DFT results

With a hydrogen-like model (on r²SCAN's band mass), we obtain for Li at an interstitial site (Li_i) in GaHg2AgS4 [I-42m] (remark: a hydrogen-like estimate) a donor level below the CBM of 0.01 eV and a depth of the defect's deepest level from the nearer band edge of 0.01 eV. Calculations on the Mo6Zn7O24(-111) surface [P-1] with r²SCAN+U yield a H adsorption energy at an anion site of -0.16 eV. With r²SCAN0, we obtain for Sc8SbSi7O28 [Cm] a heat of formation of -3.4 eV atom⁻¹. Calculations on SnGeSe2 [Pmc21] with r²SCAN+rVV10 yield a minimum site-exchange energy of two unlike atoms of -0.03 eV. With hybrid DFT (HSE06), we obtain for Nb4Ca5O15 [P-3m1] a calculated smallest direct gap of 4.12 eV. With r²SCAN+rVV10, we obtain for the RbSH(101) surface [I4/m] a surface energy γ of 0.3 J m-2. Calculations on the ReCaN3(110) surface [C2/c] with DFT (r2SCAN) yield an ionisation energy of 5.4 eV. With DFT-PBEsol, we obtain for NiGe [P4/nmm] a net magnetic moment μ of 0.0 μ_B/atom. With r²SCAN+rVV10, we obtain for the (100) face of smirnite (Bi2O5Te) a surface energy γ of 0.3 J m-2. With r²SCAN+rVV10, we obtain for Ni2SbTe2 [P63/mmc] a net magnetic moment μ of 0.0 μ_B/atom. Calculations on WSnCu6S8 [P-4m2] with DFT (r2SCAN) yield a volume per atom of 19 Å³ per atom. With hybrid DFT (HSE06), we obtain for In3SbO7 [Pnma] (spin-unpolarized) a volume per atom of 12 Å³ per atom. Calculations on a neutral O vacancy in MnTa2O6 [P42/mnm] (O-rich) with DFT (r2SCAN) yield an E_form of 6.6 eV. With DFT-PBEsol, we obtain for AlFeSi2 [Cmcm] a shear modulus of elasticity of 93 GPa and a Young's modulus of 234 GPa. With DFT (r2SCAN), we obtain for AlPdTh [P-62m] a heat of formation of -0.8 eV atom⁻¹. With DFT (r2SCAN), we obtain for the (201) surface of LaFe3Al2 [Cmmm] a WF of 3.6 eV. With DFT (r2SCAN), we obtain for Zn3Co [P63/mmc] a heat of formation of 0.0 eV atom⁻¹. With DFT (r2SCAN), we obtain for AlCu3Ti [P21/m] a net magnetic moment μ of 0.2 μ_B/atom. With DFT (r2SCAN), we obtain for La3BiO6 [Ia-3] a heat of formation of -3.1 eV atom⁻¹. Calculations on the CuIr2La3(100) surface [Pnma] with DFT (r2SCAN) yield a surface energy γ of 0.9 J m-2. Calculations on a dilute Mg solute in Hf3Si2 [P4/mbm] with DFT (r2SCAN) yield an enthalpy of solution of Mg of 0.42 eV, a Mg solution enthalpy at saturation of 0.42 eV, a Mg impurity relaxation volume Ω_rel of -0.9 Å3 and a binding energy of the magnesium–vacancy complex of 0.49 eV. With RPA, on RPBE's structures, we obtain for the Pd3V(111) surface [Pm-3m] (sites: 1) a RPA adsorption energy of H of -0.56 eV. With r²SCAN+rVV10, we obtain for Cs2MnBr5 [P4/mmm] an elongation of the Wulff shape of 1, a flatness of the minimum-surface-energy crystal shape of 1.03, a proportion of the equilibrium particle surface occupied by the dominant facet type of 38 %, a mean specific surface energy of the Wulff polyhedron of 0.21 J m-2, a nanoparticle formation energy (size 5 nm) of -1.493 eV atom⁻¹ and a degree of sphericity of the equilibrium crystal habit of 0.934. Calculations on Sr3GeS4 [Pmn21] with r²SCAN+rVV10 yield a ρ of 3.65 g/cc, a signed distance to the hull of all other phases (positive above) of 56 meV atom⁻¹ and an E_coh of 4.69 eV atom⁻¹. Calculations on C6O3N6 [P63/m] with the study of doping limits (r²SCAN+rVV10, against HSE06's band edges) yield a p-type Fermi level limit above Ev of 0.99 eV and an n-type doping limit below the CBM of 0.62 eV. With DFT (r2SCAN), we obtain for the Mo3S3Cl(10-11) surface [R-3] an adsorption energy of intact CO2 (r²SCAN) of -0.40 eV. Calculations on GaZnPS [R3m] with r²SCAN+rVV10 yield a B0 of 85 GPa. Calculations on CdI2-type SnSe2 with r²SCAN+rVV10 yield a volume per atom of 26 Å³ per atom. When it is measured, the volume is 25.73 Å³/atom (diffraction). With r²SCAN+rVV10, we obtain for BiAg [Pmma] a volume per atom of 24 Å³ per atom. Calculations on the In3AsTe2(010) surface [Immm] with RPBE yield a ΔE_OH* (RPBE) of 0.55 eV. With DFT (r2SCAN), we obtain for AgRhTe4 [P2/m] a volume per atom of 27 Å³ per atom. Calculations on BiSbTe3 [R3m] with hybrid DFT (HSE06) yield a calculated VBM–CBM gap of 0.7 eV.